Zn4Zr3TiN8 [P3m1], (02-21) surface
functional: PBEsol
γ_surf: 1.36 J m⁻²

monoclinic AuSbTe (111) [C2/m]
functional: r2SCAN+rVV10
γ_surf: 0.45 J m⁻²

monoclinic Fe3Ge2O8 [P2_1/c]
functional: Boltzmann equation in r2SCAN+U
relative contribution of phonon coherences to the lattice thermal conductivity at 300 K (BTE, r2SCAN+U): 9.24 %
mean fractional phonon linewidth ⟨Γ/ω⟩ at T = 300 K from r²SCAN+U: 1.6 %

YAgSnSe3 [P3m1]
functional: r2SCAN+rVV10
net magnetization: 0.00 μ_B/atom

orthorhombic Rb2CdZn2Se4 (rubidium cadmium zinc selenide) [Ibam]
functional: r2SCAN
crystallographic density Dx: 4.69 g/cm^3
decomposition energy (negative if stable): 7 meV per atom
cohesive energy per atom: 2.79 eV atom⁻¹

Gd3RuO7 [Cmc21]
functional: r2SCAN
crystallographic density Dx: 7.84 g/cm^3
decomposition energy (negative if stable): -9 meV per atom
cohesive energy per atom: 6.44 eV atom⁻¹

hexagonal Nb5PS4 [P-6m2], spin-orbit: if heavy
functional: r2SCAN
line resistivity at 8 nm linewidth and 300 K (square cross-section, r2SCAN with any spin-orbit coupling correction): 25.6 micro-ohm cm

trigonal Mg3Sb2 (magnesium antimonide) [P-3m1]
functional: r2SCAN
modulus of rigidity (G): 19 GPa
Young's modulus: 51 GPa
experiment: shear modulus = 15.7 GPa (resonant ultrasound spectroscopy), Young's modulus = 41 GPa (approximate value)

tetragonal Zr2Co2SnTe (zirconium cobalt tin telluride) [P-4m2]
functional: r2SCAN+rVV10
modulus of rigidity (G): 84 GPa
Young's modulus: 212 GPa

MgRhIrS4 [Imma], temperature: 300
functional: r2SCAN
c-axis lattice thermal conductivity at 300 K from the Boltzmann transport equation with r2SCAN: 22.61 W/m-K

Tl2HgSe2 [Cmc21]
functional: r2SCAN+rVV10
net magnetization: 0.00 μ_B/atom

tetragonal ScTiCN [P4/mmm]
functional: r2SCAN
net magnetization: 0.00 μ_B/atom

monoclinic AgGeAsSe3 [Cc]
functional: r2SCAN with the gap of HSE06, with independent particles
largest principal refractive index at 1550 nm: 3.59

hexagonal Li-Ga compound LiGa2 [P6_222]
functional: r2SCAN, from the optical spectrum
conduction-electron plasma energy: 5.66 eV

orthorhombic Sr6La2Al4O15 (strontium lanthanum aluminum oxide) [Cmc2_1], (021) slab
functional: r2SCAN
γ_surf: 1.14 J m⁻²

rhombohedral BeBON [R3m], temperature: 300
functional: Boltzmann equation in r2SCAN
isotropic average of the lattice thermal conductivity at 300 K at the r2SCAN level: 398.9 W/m-K
smallest principal value of the lattice thermal conductivity tensor at 300 K from the Boltzmann transport equation with r²SCAN: 257.63 W/m-K
max-to-min anisotropy ratio of the phonon thermal conductivity at 300 K from r²SCAN BTE calculations: 1.82
average phonon broadening relative to mode frequency at 300 K from the BTE with the r2SCAN functional: 0.11 %
r2SCAN BTE coherent share of κ_lat at 300 K: 0.10 %

orthorhombic TlGdTi2O6 (thallium gadolinium titanium oxide) [Cmc2_1]
functional: r2SCAN
crystallographic density Dx: 7.15 g/cm^3
decomposition energy (negative if stable): 84 meV per atom
cohesive energy per atom: 6.27 eV atom⁻¹

MgS2 [Pa-3], temperature: 600, bands: hse06, doping: 21
functional: r2SCAN's bands fitted to HSE06's (with spin-orbit coupling)
Eg used (HSE06+SOC, < 0 for band overlap): 3.54 eV

orthorhombic K2Li2Ba4Ag4Po3Te9 [Pmm2], wavelength: 633, thickness: 10
functional: PBEsol
polarised reflectance contrast ΔR at 633 nm: 18 points
color coordinate difference a* − b*: 14

rhombohedral ScGaO3 (scandium gallium oxide) [R3c]
functional: r2SCAN
crystallographic density Dx: 5.10 g/cm^3
decomposition energy (negative if stable): 57 meV per atom
cohesive energy per atom: 5.99 eV atom⁻¹

Nb7Bi [P4/nmm]
functional: r2SCAN
cell volume per atom: 19.8 Å³/atom

r-BS [R-3m]
functional: TASK
excess of the minimum direct energy gap over Eg (DFT, TASK functional): 0.89 eV

trigonal YTe2 (yttrium telluride) [P-3m1]
functional: r2SCAN+D4
formation enthalpy: -1.16 eV atom⁻¹

tetragonal CaB4 (calcium boride) [P4/mbm]
functional: r2SCAN
net magnetization: 0.00 μ_B/atom